First-principles data

Zn4Pd6Rh4CsAs4 (P4/mmm)
functional: r²SCAN+rVV10
volume per atom: 17.1 Å³/atom

Hf2Ge8TaMoF32 (P-1)
functional: r²SCAN+rVV10
volume per atom: 14.5 Å³/atom

scandium rhenium carbide (ScReC2) (R3m)
functional: r2SCAN meta-GGA
volume per atom: 10.9 Å³/atom

yttrium indium arsenide (Y3InAs3) (P4/nmm)
functional: r2SCAN meta-GGA
volume per atom: 24.9 Å³/atom

titanium vanadium nitride (TiVN) (P4/nmm)
functional: r2SCAN meta-GGA
volume per atom: 11.0 Å³/atom

ordered Hg0.25Cd0.5Zn0.25Te (P-4m2)
functional: r²SCAN+rVV10
volume per atom: 32.9 Å³/atom

nickel stannate (R-3)
functional: r²SCAN+U+rVV10
volume per atom: 11.1 Å³/atom

Co21Si2C6 (Fm-3m)
functional: DFT (PBEsol)
volume per atom: 9.0 Å³/atom

ordered Mg0.5Zn0.5As (P2_12_12_1)
functional: r²SCAN+rVV10
volume per atom: 20.5 Å³/atom

Ca4Cu3Ga (Amm2)
functional: r2SCAN meta-GGA
volume per atom: 24.4 Å³/atom

barium tin oxide (P6_3/mmc)
functional: r2SCAN meta-GGA
volume per atom: 14.7 Å³/atom
lab value: BaSnO3 (Pm-3m): volume 13.87 Å³/atom (diffraction)

Cs2AgSbTe4 (Fddd)
functional: r2SCAN meta-GGA
volume per atom: 42.3 Å³/atom

Ni-Ir compound NiIr2 (Immm)
functional: r2SCAN meta-GGA
volume per atom: 13.0 Å³/atom

titanium vanadium carbide (Ti3VC4) (Pm-3m)
functional: r2SCAN meta-GGA
volume per atom: 9.8 Å³/atom

Sr3CuO6 (P2_1/c)
functional: r²SCAN+U
volume per atom: 14.6 Å³/atom

thallium rhodium niobium oxide (Tl4RhNb3O14) (R-3m)
functional: r2SCAN meta-GGA
volume per atom: 13.1 Å³/atom